crystal, symmetry, theory, remark, result, lab value
ilmenite iron titanium trioxide, #148, PBE+U, -, spin moment at the Fe site 3.38 Bohr magnetons, "ordered moment = 4 μB (ilmenite, for Fe)"
schreibersite (triiron phosphide), -, RPBE, -, spin moment at the Fe site 2.35 Bohr magnetons, "ordered moment = 1.25 μB (for Fe, neutron diffraction)"
rhombohedral copper(I) ferrite, -, LAK, -, spin moment at the Fe site 3.96 Bohr magnetons, "ordered moment = 4.4 μB (for Fe, by neutron diffraction)"
Fe₃Al₂Si₄, #63, optB88-vdW, -, spin moment at the Fe site 0.00 Bohr magnetons, -
ErFeO₃ (erbium ferrite), #62, BLYP, 4f moments left out, spin moment at the Fe site 3.03 Bohr magnetons, "ordered moment = 4.62 μB (for Fe, 43 K, neutron powder diffraction)"
B20 iron monogermanide, #198, r2SCAN+D4, -, spin moment at the Fe site 1.98 Bohr magnetons, "ordered moment = 1 μB (cubic B20, for Fe, quoted from earlier work)"
monoclinic Fe₄Al₁₃, -, revTPSS, -, spin moment at the Fe site 0.00 Bohr magnetons, -
La₄FeSb₂S₁₀, #57, r2SCAN, -, spin moment at the Fe site 3.19 Bohr magnetons, -
marcasite-type iron diselenide, #58, PBE+D3, -, spin moment at the Fe site 0.00 Bohr magnetons, -
andradite (Ca₃Fe₂Si₃O₁₂), -, rev-vdW-DF2, -, spin moment at the Fe site 3.83 Bohr magnetons, -
orthorhombic LaFeO3, Pnma, BEEF-vdW, -, spin moment at the Fe site 3.64 Bohr magnetons, "ordered moment = 4.4 μB (for Fe, 110 K, neutron powder diffraction)"
chalcopyrite AgFeSe₂, -, optB88-vdW, -, spin moment at the Fe site 3.05 Bohr magnetons, -
Fe₂VSn, #225, HSE06+D3, -, spin moment at the Fe site 2.63 Bohr magnetons; spin moment at the V site 0.00 Bohr magnetons, -
K₂FeGe₃Se₈, #4, LDA, -, spin moment at the Fe site 2.88 Bohr magnetons, -
NaFeO2, Pna21, PBE+D3, -, spin moment at the Fe site 3.21 Bohr magnetons, "ordered moment = 4.2 μB (β, for Fe, 290 K)"
orthorhombic LuFeO3, Pnma, r2SCAN+U, -, spin moment at the Fe site 3.93 Bohr magnetons, "LuFeO3 (P63cm): ordered moment = 2.84 μB (for Fe, 6 K, neutron diffraction)"
L12 FePd₃, #221, BEEF-vdW, -, spin moment at the Fe site 3.39 Bohr magnetons; spin moment at the Pd site 0.35 Bohr magnetons, "ordered moment = 3.1 μB (Cu3Au type, for Fe, atomically ordered, neutron diffraction), ordered moment = 0.42 μB (Cu3Au type, for Pd, atomically ordered, neutron diffraction)"
ferberite (FeWO4), P2/c, PBE, -, spin moment at the Fe site 3.32 Bohr magnetons, "ordered moment = 4.75 μB (for Fe, 30 K, neutron powder diffraction)"
bcc elemental iron, -, PBE+D3, -, spin moment at the Fe site 2.17 Bohr magnetons, "ordered moment = 2.2 μB (for Fe, neutron scattering)"
PbFeO(BO3), Pnma, revPBE+D3, D3 may have made this false, spin moment at the Fe site 3.49 Bohr magnetons, -
spinel FeV₂O₄, -, revPBE+D3, D3 may have made this false, spin moment at the Fe site 3.10 Bohr magnetons; spin moment at the V site 1.48 Bohr magnetons, "ordered moment = 0.85 μB (spinel, for V)"
D03 triiron aluminide, -, optB88-vdW, -, spin moment at the Fe site 2.38 Bohr magnetons, "ordered moment = 1.46 μB (D03, for Fe, Fe1 site)"
spinel cadmium iron oxide, #227, optB86b-vdW, -, spin moment at the Fe site 3.58 Bohr magnetons, -
Fe2SiO4, Pnma, r2SCAN+rVV10, -, spin moment at the Fe site 3.41 Bohr magnetons, "ordered moment = 4.41 μB (single crystal, for Fe, single-crystal neutron diffraction)"
Y3Fe5O12, Ia-3d, revPBE, -, spin moment at the Fe site 3.61 Bohr magnetons, "ordered moment = 3.75 μB (garnet, for Fe, octahedral (a) site, polarized neutron diffraction)"
BaFe₂Se₃, #62, LAK, -, spin moment at the Fe site 3.35 Bohr magnetons, "ordered moment = 2.8 μB (orthorhombic Pnma, powder, for Fe, neutron scattering)"
L12 Fe3Pt, Pm-3m, LAK, -, spin moment at the Fe site 3.25 Bohr magnetons; spin moment at the Pt site 0.45 Bohr magnetons, "ordered moment = 2.7 μB (Cu3Au type, for Fe, 4.2 K, atomically ordered), ordered moment = 0.5 μB (ordered fcc, for Pt)"
FeSb2O4, P42/mbc, HSEsol, -, spin moment at the Fe site 3.44 Bohr magnetons, "ordered moment = 3.8 μB (for Fe, 4.2 K)"
mullite-type Bi₂Fe₄O₉, -, vdW-DF2, -, spin moment at the Fe site 3.55 Bohr magnetons; spin moment at the O site 0.18 Bohr magnetons, "ordered moment = 3.73 μB (single crystal, for Fe, 15 K, single-crystal neutron diffraction)"
Tb₃Fe₅O₁₂ (TbIG), #230, PBE0, 4f moments left out, spin moment at the Fe site 4.03 Bohr magnetons, -
ferrosilite (iron(II) metasilicate), #61, BLYP, -, spin moment at the Fe site 3.27 Bohr magnetons, -
PbO-type ferrous telluride, -, RPBE, -, spin moment at the Fe site 2.61 Bohr magnetons, "ordered moment = 2 μB (for Fe, approximate, slightly off-stoichiometric)"